Calculated properties

Pb5Ge3Se8, sheet | r2SCAN | hole effective mass mh* harmonically averaged over directions 0.304 mₑ
(11-20) 2H delafossite silver aluminium oxide surface, 4.3 Å thick | PBEsol | electron affinity χ 3.75 eV
Au2Cu3Al5 (space group C2/m) | PBE | density of electronic states g(E) within roughly 0.4 eV on either side of the Fermi level 0.234 states/eV per atom
trigonal ordered SnSe0.5S1.5 (space group P-3m1), 2D sheet, thickness of 2 layers | r2SCAN+D3(BJ) | cleavage energy 0.31 J/m^2
zinc-blende HgSe (space group F-43m), (110) surface, 8.9 Å film | PBE+D3(BJ) | ionization potential (IP) 5.36 eV; vs expt.: HgSe (F-43m): ionisation energy 5.8 eV (photoelectric threshold)
Sc5InN6 (space group C2/m), (100) surface, 6.8 Å film | HSE06 | calculated direct gap Eg,dir 1.932 eV
wurtzite CdTe (space group P63mc) | HSE06@PBE | calculated direct gap Eg,dir 1.277 eV; vs expt.: CdTe (P63mc): band gap 1.47 eV (film, UV-Vis absorption)
monoclinic ordered Mg0.25Cd0.25Zn0.5O (space group Pm), F-for-O substitution (next to 1 Cd, 2 Mg and 1 Zn), doped with 6.25% fluorine | PBE | a-axis length 4.765 angstrom | cell parameter along the b axis 3.354 angstrom | lattice parameter c 6.769 angstrom | average bond length at the dopant site (4 nearest neighbors) 2.242 angstrom | atomic volume change ΔΩ/Ω0 1.600 %
monoclinic zirconium chloride (space group P2/c) | PET-MAD-S 1.6+D3(BJ) (machine-learned potential) | volume 27.4 Å³/atom; vs expt.: volume 27.82 Å³/atom (diffraction)
InGaS2 (space group R3m), sheet, 1 layer | HSE06@PBE | calculated Eg 2.83 eV
(100) monoclinic Co1 Ir1 Si2 surface (space group P2_1), 13.7 Å thick | PW91 (remark: doubtful: it includes the strain energy of another functional's geometry) | surface energy γ 2.27 J/m^2
ordered Mo0.5W0.5PBr, 2D sheet | PBE (remark: doubtful: the cell and its end members may not have kept one structure) | ΔE_mix vs. isostructural 2D MoPBr and 2D WPBr -3.559 meV per atom
orthorhombic Pd1 Pt1 Si2 (space group Pmn2_1) | MACE-MPA-0 (machine-learned potential) (remark: without LO-TO splitting) | top zone-centre optical mode 349 cm-1
(11-20) hexagonal zinc telluride surface (space group P6_3mc), 8.7 Å thick | HSE06@PBE | calculated Eg 2.79 eV; vs expt.: ZnTe (P63mc): optical gap 3.13 eV (nanostructure, 1.5 nm, (11-20) face, UV-Vis absorption)
magnesium metasilicate, (100)-oriented film, ca. 10 Å thick, in the ordered crystal's own setting | HSE06@PBE | ionization potential (IP) 7.89 eV
cubic ordered Sn0.125Si0.375Ge0.5 (space group P-43m), Mg-for-Sn substitution, 1 in every 4 substituted | PBEsol (remark: doubtful) | substitution energy E_sub 1.29 eV
Mg6GaAl3O12 (space group Cm) | LDA (remark: doubtful: it includes the strain energy of another functional's geometry) | enthalpy of formation -2.99 eV per atom
beta-trisilicon tetranitride | SevenNet-l3i5 (machine-learned potential) | volume 10.6 Å³/atom; vs expt.: volume 10.42 Å³/atom (diffraction)
tetragonal Al2 Ir1 (space group P4/mmm), Ni-for-Ir substitution, 1 in every 8 substituted | r2SCAN | substitution energy E_sub 1.07 eV
3R-moly disulfide, 2D sheet, thickness of 4 layers | PBE+D3(BJ) (remark: doubtful) | ionization potential (IP) 5.06 eV; vs expt.: MoS2 (2H monolayer, P63/mmc): ionisation energy 6.02 eV (monolayer, UPS)
(11-20) rhombohedral Ag1 Al1 Cu1 surface (space group R3m), 5.7 Å thick | PET-MAD-S 1.6 (machine-learned potential) | surface energy γ 1.19 J/m^2
diamond (carbon) | HSE06@PBE | calculated Eg 5.27 eV; vs expt.: band gap 5.48 eV (diamond, 298 K)
trigonal Ge3 Si8 Sn1 (space group P3m1), neutral Si vacancy (site 3 of 8), 36 atoms per supercell, pure elements as reference | PW91 (remark: doubtful: it includes the strain energy of another functional's geometry) | defect formation energy 0.87 eV
BiSb3Te6 (space group P1), Cl substituting for Te (site 3 of 6), 1 in 18 | r2SCAN+D3(BJ) | calculated widest gap in the density of states around EF 0.278 eV | calculated gap between the highest occupied and lowest unoccupied levels 0.000 eV; vs expt.: undoped BiSb3Te6 (alloy, R-3m): band gap 0.17 eV (FTIR absorption edge)
clausthalite (lead monoselenide), (001) surface plane, 18.5 Å thick | SCAN | calculated Eg 1.04 eV; vs expt.: bulk PbSe (halite, Fm-3m): band gap 0.27 eV
trigonal Ge2 Si3 Sn1 (space group P3m1), Al-for-Si substitution (next to 3 Si and 1 Sn), 1 in every 12 substituted | PBE (remark: doubtful) | substitution energy E_sub -0.10 eV
(001) face-centered cubic aluminium surface, 8.0 Å thick | PBEsol | surface energy γ 1.14 J/m^2; vs expt.: Al (Fm-3m): mean surface energy 0.98 J/m² (solid-vapor surface)
chalcopyrite magnesium silicon diphosphide | optB88-vdW | enthalpy of formation -0.49 eV per atom
tetragonal C1 N2 Ti2 Zr1 (space group I4mm) | PBEsol | enthalpy of formation -1.61 eV per atom
(001) rock-salt hafnium(III) nitride surface (space group Fm-3m), 6.8 Å thick | PBE | mean nearest-neighbor separation 2.212 angstrom | distance between the top and bottom atomic planes of the slab 4.751 angstrom | shortest interatomic contact 2.142 angstrom
ScSbO4 (space group I-4), Cd substituting for Sc, 1 in 8 | r2SCAN | substitution energy E_sub 8.90 eV
alpha-ZrSi (space group Pnma), neutral Si vacancy, 32-atom cell, Zr-rich | PET-OMat-S (machine-learned potential) | defect formation energy 0.57 eV